Calculated properties

1. SnGe4S2Te3 [R3m], (11-20) facet, 8.1 Å film: HSE computed direct band gap 1.366 eV
2. Ga2AsSb [P21], (100) surface, 7.6 Å film: HSE computed direct band gap 0.606 eV [experimental value: bulk GaAs0.5Sb0.5 (alloy, F-43m): band gap = 0.81 eV]
3. CuLaSrSe3 [P2_1/m], (010) facet, 8.2 Å film: HISS+SOC computed direct band gap 2.815 eV
4. Ga5PAs4 [I-4m2], (100) facet, 6.0 Å film: HSE computed direct band gap 1.430 eV [experimental value: GaP0.2As0.8 (alloy, F-43m): band gap = 1.67 eV (polycrystal, 1e+17 carriers per cm³, 300 K, direct, electroreflectance)]
5. NaAcTe2, (11-20) film, about 9 Å thick ({110} on the underlying cubic axes), with Sb for the outermost Ac: HSE computed direct band gap 1.786 eV
6. RhPCl2 [P3m1], nanosheet, 3 layers: vdW-DF2 computed direct band gap 0.480 eV
7. aluminum oxide [P2_1/c]: GGA-PBEsol computed direct band gap 4.240 eV [experimental value: Al2O3 (α (sapphire), R-3c): band gap = 8.8 eV]
8. Al2InNAs2, (11-20) slab, about 8 Å thick (on the ordered crystal's own axes): HISS computed direct band gap 2.006 eV
9. Cd2SrK2O4 [C2/m], (010) facet, 7.4 Å film: HISS computed direct band gap 3.444 eV
10. Ti2HfSe6 [P-31m], nanosheet, 1 layer: HSEsol computed direct band gap 0.956 eV
11. Bi2Sb2STe5 [Cm]: PBE0@PBE computed direct band gap 0.947 eV
12. HgCaBr2 [R-3m], (11-20) facet, 6.2 Å film: HSE computed direct band gap 3.636 eV
13. MgZrN2 [I41/amd], (101) surface, 12.0 Å film: HISS computed direct band gap 2.817 eV
14. AcOH [R-3m], (10-10) facet, 7.2 Å film: HSE computed direct band gap 3.578 eV
15. LaSbO4 [I41/a]: r²SCAN computed direct band gap 3.424 eV
16. Ga3In2P5 [I-4m2], (100) facet, 7.9 Å film: r²SCAN computed direct band gap 1.679 eV [experimental value: Ga0.6In0.4P (alloy, F-43m): band gap = 1.85 eV (approximate, 30-35 nm film made by In ion implantation into GaP(111) and annealing)]
17. InLiSi2O6 clinopyroxene, (001) facet, 7.6 Å film: HSE computed direct band gap 3.341 eV
18. PdCs2Sb2 [Cmcm], (010) facet, 7.5 Å film: r²SCAN computed direct band gap 1.360 eV
19. Cd3Se2Te [Imm2], (010) facet, 6.6 Å film: GGA-PBEsol computed direct band gap 1.234 eV
20. ZnMgO2 [Pmmn], (100) facet, 9.0 Å film: GGA-PBEsol computed direct band gap 0.867 eV [experimental value: ZnMgO2 (alloy, P63mc): band gap = 4.5 eV (film)]
21. PbLaO2Cl [P2_1/m], (001) facet, 15.8 Å film: HSE12 computed direct band gap 4.465 eV
22. ZnMg2N2 [I4/mmm]: DFT-LDA computed direct band gap 0.500 eV
23. GaSn2CuO4 [C2/m]: HISS computed direct band gap 2.825 eV, directional harmonic mean hole mass ⟨1/mh*⟩⁻¹ 0.927 m₀
24. ytterbium fluoride, (010) slab, about 10 Å thick, with Br for the outermost F: HSE (remark: doubtful: the result may owe much to the strain of another method's geometry; 4f levels left out) computed direct band gap 0.496 eV